Simulation summary

Compound  Symmetry  Case  Theory  Remark  Result  measured
kesterite-type copper zinc tin selenide  -  +2.4% biaxial strain in the (001) plane, other dimensions held  GGA-PBEsol  -  energy relative to the unstrained cell 10.53 meV/atom; mean in-plane stress, positive in tension 3.063 GPa  -
HfPt5  F-43m  -  SevenNet-0 (machine-learned potential)  -  volume 16.9 Å³/atom  -
SnO (stannous oxide)  Fm-3m  -  PET-OMat-S (machine-learned potential)  -  bulk modulus 99 GPa  SnO (P4/nmm): bulk modulus = 35 GPa (powder, energy-dispersive X-ray diffraction under pressure)
CdSiSe2  P-6m2  -  rev-vdW-DF2  -  formation energy -0.10 eV/atom  -
KNbO3 (potassium niobium oxide)  Pm-3m  +2% biaxial strain in the (001) plane  GGA-PBEsol  -  density 4.568 g/cm³; mean distance to the nearest neighbour 2.172 Å; shortest distance from K to its first shell of neighbours 2.837 Å; longest distance from K to its first shell of neighbours 2.875 Å; strain normal to the (001) plane -0.698 %  unstrained KNbO3 (cubic perovskite, Pm-3m): density = 4.634 g/cm³ (calculated from crystal structure)
SiO2 (silicon dioxide)  C2/c  -  GGA-PBE  -  mean electron effective mass 0.55 m_e  SiO2 (amorphous): electron mass = 0.5 m_e (film, tunnelling effective mass, thermally grown thin oxide, Fowler-Nordheim tunnelling)
W3MoTe8  Pm  -1% uniaxial strain along [100]  PBE+D3(BJ)  -  density of states within about 0.4 eV of the Fermi level 0.299 states/eV per atom; energy relative to the unstrained cell 1.086 meV/atom; uniaxial stress, positive in tension -1.456 GPa  -
In4Al2N4AsP  Cm  +1% uniaxial strain along [010]  r²SCAN  -  calculated band gap 0.00 eV  -
epsilon-indium(II) selenide  -  -2.4% biaxial strain in the (0001) plane, other dimensions held  PET-OMAD-S+D3(BJ) (machine-learned potential)  without LO-TO splitting  highest zone-center phonon frequency 243 cm-1  unstrained InSe (P-6m2): highest zone-centre phonon = 226 cm⁻¹ (Raman scattering)
Ta2ZnSn  Pmmm  -  SCAN  doubtful: it includes the strain energy of another functional's geometry  formation energy 0.13 eV/atom  -
fluorite iridium dioxide  -  -  DFT-LDA  -  density of states within about 0.2 eV of the Fermi level 0.468 states/eV per atom; mean Fermi velocity 4.560 10⁵ m/s  -
Ba2HfZrO6  P4/mmm  -  GGA-PBEsol  -  shear modulus (Hill average) 104.1 GPa; Young's modulus (Hill average) 258.8 GPa; elastic constant C11 335.4 GPa; elastic constant C12 84.52 GPa; elastic constant C13 84.43 GPa  -
SiGe  P-6m2  +1% uniaxial strain along [11-20]  HSE  -  calculated band gap 0.90 eV  Si0.5Ge0.5 (alloy, amorphous): optical gap = 1.45 eV (film, hydrogenated a-Si,Ge:H, about 50 at.% Ge, glow discharge, Tauc plot)
zinc-blende cadmium(II) telluride  -  +1% uniaxial strain along [111], other dimensions held  GW (G0W0 from PBE)  -  calculated smallest direct gap 1.405 eV  unstrained CdTe (zinc blende, F-43m): band gap = 1.47 eV (298 K)
NbCo2Ni  P4/mmm  -  r2SCAN+rVV10  -  calculated band gap 0.00 eV  -
HgZnS2  P6_3mc  P3m1 order with 50% unlike pairs  GGA-PBEsol  -  density 6.174 g/cm³; mean distance to the nearest neighbour 2.376 Å  -
BeCdHgSe3  P3m1  -  GGA-PBEsol  -  formation energy -0.42 eV/atom  -
LaMnFeIr2As12  P-1  -  GGA-PBE  -  formation energy -0.48 eV/atom  -
TaVS5  I4mm  at 4 GPa  GGA-PBEsol  -  lattice constant a 6.245 Å; lattice constant c 10.29 Å; density 3.246 g/cm³; mean distance to the nearest neighbour 2.165 Å; mean distance from the S site to its 2 nearest neighbours 2.228 Å  -
CoNiSi4  R-3m  -  vdW-DF-cx  -  volume 13.0 Å³/atom  -
rock-salt tin monocarbide  -  -  r2SCAN+D3(BJ)  -  volume 13.2 Å³/atom  -
LuHf2NbO8  Cmm2  -  GGA-PBE  -  calculated smallest direct gap 2.734 eV  -
W2Mo  P-3m1  +0.75% biaxial strain in the (0001) plane  SCAN  -  density of states within about 0.2 eV of the Fermi level 0.451 states/eV per atom; mean Fermi velocity 8.378 10⁵ m/s  -
TaNbMn2Ru4  R-3m  -  GGA-PBE  -  volume 14.9 Å³/atom  -
Ti2Sn2S5Se3  Pm  -  r²SCAN  doubtful: it includes the strain energy of another functional's geometry  formation energy -0.88 eV/atom  -
wurtzite cadmium(II) oxide  -  -  GGA-PBEsol  without LO-TO splitting  highest zone-center phonon frequency 432 cm-1  CdO (rocksalt, Fm-3m): highest zone-centre phonon = 262 cm⁻¹ (infrared measurements)
Al2SeS  R3m  -  DFT-LDA  without LO-TO splitting  highest zone-center phonon frequency 487 cm-1  -
cubic calcium titanium oxide  -  -1% biaxial strain in the (001) plane  r²SCAN  -  volume 11.3 Å³/atom  unstrained CaTiO3 (Pnma): volume = 11.17 Å³/atom (298 K, diffraction)
TiRu2IrO8  P2/m  -0.8% uniaxial strain along [100]  GGA-PBE  -  volume 10.8 Å³/atom  -
TaMoN2  P-6m2  -  GGA-PBE  -  density 11.94 g/cm³; mean distance to the nearest neighbour 2.214 Å; lattice constant a 2.920 Å; lattice constant c 5.743 Å; mean distance from the Mo site to its 6 nearest neighbours 2.213 Å  -
3R-NbSe2  R3m  -  GFN1-xTB (tight binding)  -  density of states within about 0.2 eV of the Fermi level 1.490 states/eV per atom; mean Fermi velocity 1.228 10⁵ m/s  -
ZrMo3Te8  Pm  at 2 GPa  r²SCAN  -  density of states within about 0.4 eV of the Fermi level 0.439 states/eV per atom  -